We ran PBEsol on ScAuSi [P-6m2] and found that its V/N is 17 A^3/atom. Experiment gives it a volume of 17.42 Å³/atom (diffraction). When rock-salt ZnO is calculated with r2SCAN+D3(BJ)-ATM, the V/N is 10 A^3/atom. In the lab, ZnO (P63mc) shows a volume of 11.90 Å³/atom (293 K, diffraction). When Cd2SnSe3 [P-3m1] is calculated with LDA, the V/N is 23 A^3/atom. When ZrMoN2 [R-3m] (at 5 GPa) is calculated with r²SCAN, the V/N is 11 A^3/atom. We ran PET-MAD-S 1.6 (machine-learned potential) on In2AsN [P-4m2] and found that its V/N is 21 A^3/atom. When Ba2MnReSb4 [I-4m2] (+0.75% uniaxial deformation along [110]) is calculated with PBE, the V/N is 30 A^3/atom. We ran MS2 on LuAlZrO5 [Amm2] (at 6 GPa) and found that its V/N is 13 A^3/atom. We ran GFN1-xTB (tight binding) on wurtzite GeC [P63mc] (started as wurtzite) and found that its V/N is 12 A^3/atom. We ran PET-MAD-S 1.6+D3(BJ) (machine-learned potential) on Hf2SnO6 [P-3m1] and found that its V/N is 11 A^3/atom. We ran SevenNet-l3i5 (machine-learned potential) on CaNdZnTaO6 [F-43m] and found that its V/N is 13 A^3/atom. We ran PET-OMAD-S (machine-learned potential) on Be5Hf [P6/mmm] and found that its V/N is 10 A^3/atom. When KNbO3 [P4mm] is calculated with PBE, the V/N is 13 A^3/atom. Experimentally, it has a volume of 12.98 Å³/atom (diffraction). When calomel (HgCl) is calculated with r2SCAN+rVV10, the V/N is 27 A^3/atom. In the lab, HgCl (I4/mmm) shows a volume of 27.35 Å³/atom (diffraction). When Pb3S2Se [P-3m1] is calculated with WC, the V/N is 27 A^3/atom. When In2GaAlN4 [P3m1] is calculated with PET-MAD-S 1.6 (machine-learned potential), the V/N is 13 A^3/atom. When CdZnO2 [P3m1] (biaxially strained by +4.5% in the (0001) plane) is calculated with SevenNet-0+D3(BJ) (machine-learned potential), the V/N is 15 A^3/atom.